Calculated properties

We ran r²SCAN on Al2SbAs in P-4m2 (4 + 4 superlattice) and found that its volume is 26 Å³ per atom.

When Mo2Ru in Cmme is calculated with HSE06, the volume is 15 Å³ per atom.

We ran rVV10 on BiSbSe2Te in P2_1/m and found that its volume is 31 Å³ per atom.

When La3Zn2 in Immm is calculated with HSE06, the volume is 29 Å³ per atom.

When ZrSi7 in Fm-3m is calculated with GAM, the volume is 13 Å³ per atom.

We ran LDA on Ti4O5 in I4/m and found that its volume is 10 Å³ per atom.

We ran PET-MAD-S 1.6 (machine-learned potential) on Nb4VGe in Amm2 and found that its volume is 17 Å³ per atom.

We ran vdW-DF3-opt1 on HfTiSnS6 in R3 and found that its volume is 21 Å³ per atom.

We ran PET-OMAD-S+D3(BJ) (machine-learned potential) on tetragonal scheelite bismuth vanadium tetraoxide in I4_1/a (+1.5% biaxial strain in the (110) plane) and found that its volume is 13 Å³ per atom. Measurements on unstrained BiVO4 (Pbcn) find a volume of 13.46 Å³/atom (diffraction).

When Mg2InN in R-3m is calculated with SevenNet-l3i5 (machine-learned potential), the volume is 18 Å³ per atom.

We ran PET-OMat-S (machine-learned potential) on VCoGe in F-43m and found that its volume is 14 Å³ per atom.

We ran HSEsol on Ge4AsP3 in I4mm (at 6 GPa) and found that its volume is 17 Å³ per atom.

We ran PET-MAD-S 1.6 (machine-learned potential) on InAlPAs in Pmm2 (+1.5% uniaxial strain along [001]) and found that its volume is 24 Å³ per atom.

We ran r²SCAN on CsErS2 in R-3m and found that its volume is 29 Å³ per atom.

We ran vdW-DF-C09 on Au2ZnSiS2Te2 in C2 and found that its volume is 25 Å³ per atom.

We ran HSE06 on SrCuPtSn2 in I-4m2 and found that its volume is 23 Å³ per atom.

When Sr3SSe2 in P-3m1 is calculated with GGA-PBEsol, the volume is 29 Å³ per atom.

We ran LAK on VW2MoSi8 in P4/mmm and found that its volume is 13 Å³ per atom.

When HfPdAgAl in F-43m is calculated with LAK, the volume is 18 Å³ per atom.

We ran r²SCAN on TaO (tantalum(II) oxide) in R-3m (at 8 GPa) and found that its volume is 11 Å³ per atom. As measured, TaO (Fm-3m) at ambient pressure has a volume of 10.81 Å³/atom (diffraction).

We ran HSE06 on LuRhAu2 in P4/mmm and found that its volume is 18 Å³ per atom.

When NaAlSe2 in C2 (+1.2% uniaxial strain along [010]) is calculated with MACE-MPA-0 (machine-learned potential), the volume is 37 Å³ per atom. In experiments on unstrained NaAlSe2 (C2/c), the volume is 24.88 Å³/atom (diffraction).

When Sn3TeS3Se2 in Cm is calculated with LDA, the volume is 24 Å³ per atom.

When Ti6Nb2VZn3 in Cmmm (-1.2% biaxial strain in the (001) plane) is calculated with SOGGA11, the volume is 17 Å³ per atom.